With PBEsol, we obtain for InAlN2 (R3m, No. 160) (-1% equibiaxial strain in (0001)) a lattice constant a of 3.268 Å, a lattice constant c of 16.48 Å, a density of 5.551 g/cm³, a mean distance to the nearest neighbour of 1.944 Å, a shortest distance from In to its first shell of neighbours of 2.091 Å and a longest distance from In to its first shell of neighbours of 2.170 Å.
Calculations on GeIn2Te4 (I-4m2, No. 119) (under an applied pressure of 2 GPa) with PBEsol yield a lattice constant a of 5.886 Å, a lattice constant c of 11.45 Å, a density of 6.802 g/cm³, a mean distance to the nearest neighbour of 2.884 Å and a mean distance from the In site to its 6 nearest neighbours of 2.938 Å.
With rev-vdW-DF2, we obtain for ReMoS4 (P-6m2, No. 187) a lattice constant a of 3.171 Å, a lattice constant c of 12.15 Å, a density of 6.437 g/cm³ and a mean distance to the nearest neighbour of 2.408 Å.
Calculations on NbTa3ZrHfC6 (Cm, No. 8) with r2SCAN yield a lattice constant a of 13.94 Å, a lattice constant b of 3.208 Å, a lattice constant c of 6.419 Å, a density of 11.62 g/cm³, a mean distance to the nearest neighbour of 2.233 Å and a β of the conventional cell of 103.3 °.
Calculations on SnSi3O8 (C2/m, No. 12) with PBE yield a lattice constant a of 8.688 Å, a lattice constant b of 5.717 Å, a lattice constant c of 4.408 Å, a density of 5.023 g/cm³, a mean distance to the nearest neighbour of 1.822 Å and a β of the conventional cell of 91.63 °.
Calculations on Ni6FeOs (C2/m, No. 12) (+1.5% equibiaxial strain in (001)) with PBE yield a lattice constant a of 8.170 Å, a lattice constant b of 3.607 Å, a lattice constant c of 7.015 Å, a density of 10.72 g/cm³, a mean distance to the nearest neighbour of 2.506 Å and a shortest distance from Os to its first shell of neighbours of 2.516 Å.
When BP (F-43m) is measured, a = 4.54 Å (cubic) and the density is 2.9 g/cm³ (sphalerite, low-temperature form). Calculations on c-boron monophosphide with r2SCAN yield a lattice constant a of 4.532 Å, a density of 2.982 g/cm³ and a mean distance to the nearest neighbour of 1.962 Å.
With r2SCAN+rVV10, we obtain for Mo2WNbSe8 (P-6m2, No. 187) a lattice constant a of 3.347 Å, a lattice constant c of 26.09 Å, a density of 7.222 g/cm³, a mean distance to the nearest neighbour of 2.549 Å, a shortest distance from Mo to its first shell of neighbours of 2.538 Å and a longest distance from Mo to its first shell of neighbours of 2.539 Å.
With PBE+U, we obtain for FeMn2Rb3F9 (P6_3/mmc, No. 194) a lattice constant a of 6.164 Å and a lattice constant c of 14.96 Å.
With PBE, we obtain for NiV2 (Fm-3m, No. 225) a lattice constant a of 5.586 Å, a density of 6.118 g/cm³, a mean distance to the nearest neighbour of 2.419 Å, a shortest distance from V to its first shell of neighbours of 2.419 Å and a longest distance from V to its first shell of neighbours of 2.419 Å.
As measured, unstrained OsLiBa2O6 (Fm-3m) has a = 8.101 Å (time-of-flight neutron powder diffraction). Calculations on double perovskite OsLiBa2O6 (+0.75% equibiaxial strain in (111)) with PBE yield a lattice constant a of 8.230 Å, a density of 6.766 g/cm³, a mean distance to the nearest neighbour of 2.140 Å, a shortest distance from O to its first shell of neighbours of 1.916 Å, a longest distance from O to its first shell of neighbours of 1.916 Å and a strain normal to the (111) plane of -0.393 %.
With PBEsol, we obtain for BaSrTi2O6 (Pm) a lattice constant a of 3.962 Å, a lattice constant b of 3.930 Å, a lattice constant c of 7.912 Å, a density of 5.616 g/cm³, a mean distance to the nearest neighbour of 2.064 Å and a β of the conventional cell of 90.14 °.
Calculations on ZnW6SiSe6 (P-6, No. 174) with PBE yield a lattice constant a of 8.298 Å, a lattice constant c of 4.600 Å, a density of 10.11 g/cm³ and a mean distance to the nearest neighbour of 2.677 Å.
With PBEsol, we obtain for NaZn2 (P6/mmm) (at 4 GPa) a lattice constant a of 4.529 Å, a lattice constant c of 2.779 Å, a density of 5.171 g/cm³, a mean distance to the nearest neighbour of 2.670 Å, a shortest distance from Na to its first shell of neighbours of 2.779 Å and a longest distance from Na to its first shell of neighbours of 2.961 Å.
In experiments on unstrained CrSi2 (C40, P6222), the density is 4910 kg/m³. In experiments on unstrained CrSi2 (hexagonal CrSi2 type, P6222), a = 4.428, c = 6.369 Å (300 K). With PBEsol, we obtain for C40 CrSi2 (P6222) (+3% uniaxial strain along [0001]) a lattice constant a of 4.340 Å, a lattice constant c of 6.505 Å, a density of 5.079 g/cm³, a mean distance to the nearest neighbour of 2.500 Å, a shortest distance from Cr to its first shell of neighbours of 2.504 Å and a longest distance from Cr to its first shell of neighbours of 2.509 Å.
Calculations on W4Se7Te (P3m1) (-1.5% biaxial strain in the (0001) plane) with PBE+D3(BJ) yield a lattice constant a of 3.257 Å, a lattice constant c of 25.98 Å, a density of 9.850 g/cm³, a mean distance to the nearest neighbour of 2.545 Å, a shortest distance from Te to its first shell of neighbours of 2.703 Å and a longest distance from Te to its first shell of neighbours of 2.703 Å.